First-principles data

[r²SCAN+D3(BJ)-ATM] Ti₆CuAl (space group P-6m2), neutral titanium vacancy (site 2 of 2), periodic cell with 24 atoms: D(E) averaged from about 0.4 eV below to about 0.4 eV above E_F = 1.199 states/eV per atom
[r2SCAN] HfZrVS6, Cr substituting for V in a sheet, 1 in 4: work function Φ = 6.55 eV
[MS0] KCdCl₃ (space group Imma), oxygen at the chlorine position (4-fold site), 1/18 substitution (remark: doubtful: it includes the strain energy of another functional's geometry): ΔE_sub = 1.57 eV
[PET-OMat-S (machine-learned potential)] LuCoH₃ (space group Cmcm), neutral cobalt vacancy, 30-atom host supercell, chemical potentials taken from the elemental phases: formation enthalpy = 1.11 eV
[r2SCAN] Pt₅NiCu₆ (space group Immm): D(E) averaged from about 0.4 eV below to about 0.4 eV above E_F = 1.119 states/eV per atom
[r²SCAN+D3(BJ)] Bi4Se7S (space group Cm): m_h* (harmonic average over directions) = 0.258 m₀, enthalpy of mixing ΔH_mix from the C2/m end members BiSe₂ and BiS₂ = 2.609 meV/atom
[HSE06] MoTe₂ (space group P6₃mc), 2D sheet, 1 monolayer: calculated direct gap E_g,dir = 1.520 eV; vs expt.: bulk MoTe2 (P63/mmc): smallest direct gap = 1.03 eV (room-temperature photoluminescence)
[r2SCAN] CaMg₃O₁₂ (space group C2): ΔH_f = -1.32 eV atom⁻¹
[PET-OMAD-S (machine-learned potential)] Zn2SSe (space group Pm), P substituting for Se (site 2 of 4), 1 in 8: ΔE_sub = 1.63 eV
[HSE06] Mo3InS3 (space group P63/m), neutral S vacancy, 28-atom cell, from the pure elements (remark: doubtful: it includes the strain energy of another functional's geometry): formation enthalpy = 3.33 eV
[PBEsol] LaIrAl₆ (space group P4/mmm), germanium at the aluminum position (9-fold site), 1/24 substitution: ΔE_sub = 0.31 eV
[WC] VCuAl, (001)-oriented slab, t ≈ 8 Å, outermost Cu atoms replaced with Au: calculated E_g = 0.00 eV
[LDA] Ba2Pd6BAs (space group C2/m), neutral Pd vacancy, 30-atom cell, from the pure elements (remark: doubtful: it includes the strain energy of another functional's geometry): formation enthalpy = 1.13 eV
[LDA] CaZnSi (space group P6₃/mmc), neutral zinc on the calcium site, periodic cell with 24 atoms: D(E) averaged from about 0.4 eV below to about 0.4 eV above E_F = 0.227 states/eV per atom
[r2SCAN] Ti4TaRu3Al2 (space group P4mm), (110) surface, 8.5 Å film: specific surface energy = 2.07 J/m2
[LDA] Tl₂PdBr₄ (space group P4/mmm), neutral bromine vacancy, periodic cell with 28 atoms: total magnetization of the cell = 0.999 μB, max. atomic spin moment m_s = 0.606 μB
[r2SCAN] KSn₂I₅ (space group Fmmm) (remark: doubtful: the cell's symmetry or starting geometry may have kept it from a lower structure): a = 12.73 angstrom, unit-cell parameter b = 12.74 angstrom
[PET-OMAD-S (machine-learned potential)] Ti₃Bi (space group I4/mcm): ΔH_f = -0.16 eV atom⁻¹
[r2SCAN] PdAg₄Zn₅ (space group P4/mmm), (101) facet, 12.1 Å slab: specific surface energy = 1.22 J/m2
[rMS-RPBEl] Zr4RuRh (space group P4/mmm), (110) surface, 4.6 Å film (remark: doubtful: it includes the strain energy of another functional's geometry): specific surface energy = 1.69 J/m2
[optB88-vdW] LaAg₆Al₂ (space group P4/mmm), neutral lanthanum vacancy, periodic cell with 36 atoms: D(E) averaged from about 0.4 eV below to about 0.4 eV above E_F = 0.426 states/eV per atom
[r2SCAN] TaNb5Mo6 (space group Immm), (001) surface, 13.5 Å film: D(E) averaged from about 0.2 eV below to about 0.2 eV above E_F = 0.839 states/eV per atom
[r2SCAN] Ta2Ir6B (space group Fm-3m), Hf substituting for Ta, 1 in 8: D(E) averaged from about 0.4 eV below to about 0.4 eV above E_F = 0.448 states/eV per atom
[r2SCAN] Cu₃AsS₃Se (space group Cm): a = 13.01 angstrom, unit-cell parameter b = 15.02 angstrom, cell parameter along the c axis = 7.572 angstrom